DFT results

Crystal & Space group & Case & Functional & Remark & Calculated band gap [eV] & experimental value \\
\hline
B-phase vanadium dioxide & - & (100) plane strained biaxially by -1% & PBE & - & 0.00 & VO2 (C2/m): band gap = 0.6 eV (give or take 0.1, in a phase that strain holds, at an unstated temperature, by infrared spectroscopy and ellipsometry, on a twinned crystal) \\
MgCu2-type LuAl$_{2}$ & - & - & rev-vdW-DF2 & - & 0.00 & band gap = 0 eV (a metal, no gap) \\
Hf$_{3}$Pt & P6$_{3}$/mmc, #194 & at 5 GPa & PBE & - & 0.00 & - \\
BiSbS$_{3}$ & C2, #5 & - & LDA & - & 1.14 & - \\
marcasite-type ruthenium diantimonide & - & - & r2SCAN+rVV10 & - & 0.15 & band gap = 0.33 eV (electrical transport) \\
cubic calcium titanate & - & (001) plane strained biaxially by +1% & PBEsol & - & 1.78 & unstrained CaTiO3 (Pnma): band gap = 3.5 eV (approximate value) \\
ordered SnS$_{0.25}$Se$_{0.375}$Te$_{0.375}$ & Pmm2, #25 & +2% (010) biaxial strain, out-of-plane dimension fixed & HSE06 & - & 0.23 & - \\
GaAl$_{2}$N$_{2}$P & P2$_{1}$, #4 & under uniaxial strain of +2% in the [100] direction & PBEsol+D3 & - & 2.46 & - \\
ordered CsPbCl$_{0.5}$Br$_{2.5}$ & Fmm2, #42 & (010) plane strained biaxially by -1.6% & PBE0@PBE & - & 2.93 & - \\
Sc$_{2}$Ge$_{2}$S$_{5}$ & P$\bar{3}$m1, #164 & - & HSE06 & - & 1.37 & - \\
La$_{4}$LuSc$_{3}$O$_{12}$ & P$\bar{1}$, #2 & - & HSE06 & - & 5.86 & - \\
Ga$_{5}$AlP$_{6}$ & Cm, #8 & under uniaxial strain of -3% in the [010] direction & PBE & - & 1.37 & - \\
Ba$_{2}$OsAlO$_{6}$ & Fm$\bar{3}$m, #225 & - & PBEsol & not the ground state & 0.00 & - \\
W$_{3}$Ta$_{5}$ & P2/m, #10 & at the lattice parameters of W$_{3}$Mo$_{5}$ & LDA & - & 0.00 & - \\
cubic barium titanate & - & +2.4% (111) biaxial strain, out-of-plane dimension fixed & PBE & - & 1.57 & unstrained BaTiO3 (Pm-3m): band gap = 3.41 eV (thermal gap from high-temperature equilibrium conductivity (above 600 C), conductivity minimum vs PO2) \\
chromium triiodide & - & two-dimensional (2D) nanosheet & HSEsol & - & 2.07 & - \\